Calculated properties

Formula & Space group & Case & Theory & Remark & Result & measured \\
\hline
Ga$_3$PAsSb & P3m1 & - & hybrid DFT (HSE06) & - & calculated min. direct gap 0.321 eV & - \\
BiSbSe3 & C2/m & - & HSE06+D3 & - & calculated min. direct gap 1.162 eV & - \\
NaCaPbNbO$_6$ & F$\bar{4}$3m & - & TPSS & - & calculated min. direct gap 1.875 eV & - \\
wurtzite cadmium selenide & - & +6.75% shear strain between [11-20] and [0001] & LDA (VWN) & - & calculated min. direct gap 0.247 eV & unstrained CdSe (hexagonal, P63mc): band gap = 1.7 eV \\
S$_2$As$_2$O$_9$ & P2$_1$/c & - & HSE12 & - & calculated min. direct gap 6.532 eV; hole effective mass (harmonic mean over directions) 2.048 m0 & - \\
Mg$_2$ZnSe$_2$Te & I$\bar{4}$m2 & - & GW (G0W0 from r²SCAN) & - & calculated min. direct gap 3.225 eV & - \\
half-Heusler ZrPdPb & F-43m & - & SOGGA11-X & - & calculated min. direct gap 2.676 eV & - \\
perovskite lanthanum lutetium oxide & - & -3.6% biaxial strain in the (100) plane & DFT (r2SCAN) & - & calculated min. direct gap 4.603 eV & LaLuO3 (Pnma): optical gap = 5.6 eV (at an unstated temperature, on a single crystal) \\
MgH$_{12}$TeO$_9$ & R3 & - & evGW0@r²SCAN & - & calculated min. direct gap 7.280 eV & - \\
4H-zinc sulfide & - & +5.4% shear strain between [0001] and [1-100] & DFT-PBEsol & - & calculated min. direct gap 2.014 eV & unstrained ZnS (4H, P63mc): band gap = 3.85 eV \\
SrSnS3 & Cmcm & - & DFT-PBEsol & - & calculated min. direct gap 0.204 eV & - \\
SrPbGeSe$_4$ & Ama2 & +1.2% shear strain between [100] and [010] & DFT (LDA) & - & calculated min. direct gap 1.411 eV & - \\
C15H10O2 & P-1 & - & r²SCAN0 & - & calculated min. direct gap 3.250 eV & - \\
β-CuCNS & R3m & - & HSEsol & - & calculated min. direct gap 3.549 eV & CuCNS (rhombohedral beta-CuCNS, R3m): smallest direct gap = 3.84 eV (film, UV-vis absorption) \\
YGeTaO$_6$ & P312 & -3% biaxial strain in the (0001) plane & DD-r²SCANH & - & calculated min. direct gap 6.525 eV; median energy of optical transitions 12.25 eV & - \\
rock-salt yttrium nitride & Fm$\bar{3}$m & -1.5% biaxial strain in the (111) plane, other dimensions held & BEEF-vdW & - & calculated min. direct gap 0.600 eV & unstrained YN (Fm-3m): smallest direct gap = 1.45 eV (powder, optical absorption edge) \\
As$_2$S$_2$Se & R3m & -0.5% biaxial strain in the (0001) plane & HSE06+D3 & - & calculated min. direct gap 1.267 eV; E$_{strained}$ − E$_{unstrained}$ 0.508 meV atom⁻¹; mean in-plane normal stress in the tension-positive convention -0.760 GPa & - \\
Si$_2$HCl$_5$ & P2$_1$/c & at 1.5 GPa & TASK & - & calculated min. direct gap 6.065 eV & - \\
ordered In$_{0.5}$Al$_{0.5}$Cl$_3$ & C2 & - & DD-PBE0 & - & calculated min. direct gap 6.714 eV; median energy of optical transitions 12.49 eV & - \\
ordered Sc$_{0.5}$Ga$_{0.25}$Al$_{0.25}$N & I$\bar{4}$ & +3% uniaxial strain along [110] & DFT (LDA) & - & calculated min. direct gap 2.800 eV & - \\
MgSc2Se4 & I-4 & - & PBEsol0 & - & calculated min. direct gap 4.027 eV & MgSc2Se4 (Fd-3m): band gap = 2.3 eV (powder, optical absorption) \\
CuHg$_2$AlTe$_4$ & Pmn2$_1$ & -1% uniaxial strain along [100] & GW (G0W0 from HSE06) & - & calculated min. direct gap 0.896 eV; median energy of optical transitions 4.132 eV & - \\
Li$_2$MgSiS$_4$ & I$\bar{4}$ & -1% biaxial strain in the (001) plane & DFT (r2SCAN) & - & calculated min. direct gap 4.135 eV & - \\
Pb$_3$SnZnTe$_5$ & R3m & - & r²SCAN0 & doubtful & calculated min. direct gap 1.390 eV & - \\